First-principles data

Q: What does RPBE give for CdSnPSb (R3m) (constrained to the PbSnPSb lattice)?
A: The calculated direct band gap is 0.782 eV.

Task: estimate the PBE0@PBE result for KF (Fm$\bar{3}$m).
Answer: calculated direct band gap 9.180 eV
When it is measured, the band gap is 10.7 eV (rocksalt).

Q: What does GLLB-SC give for TiSiC$_2$ (P3m1)?
A: The calculated direct band gap is 2.291 eV.

Task: estimate the r²SCAN result for ilmenite-type ZnSiO$_3$ (R$\bar{3}$) (uniaxial strain ε = -1.5% along [1$\bar{1}$00]).
Answer: calculated direct band gap 4.502 eV

Task: estimate the PBE0@PBE result for hexagonal CdSe.
Answer: calculated direct band gap 2.029 eV
Measurements on it find a band gap of 1.7 eV (300 K).

Q: What does WC give for Ag$_2$TaNbO$_6$ (R$\bar{3}$)?
A: The calculated direct band gap is 1.490 eV.

Task: estimate the SCAN result for HfGeSiS$_6$ (P2).
Answer: calculated direct band gap 1.784 eV

Task: estimate the PBEsol result for m-LaNbO$_4$ (+1% biaxial (010) strain at constant perpendicular cell length).
Answer: calculated direct band gap 3.801 eV
As measured, LaNbO4 (C2/c) has an optical gap of 4.35 eV (from a fit that allows for excitons, at an unstated temperature, by diffuse reflectance, on a powder).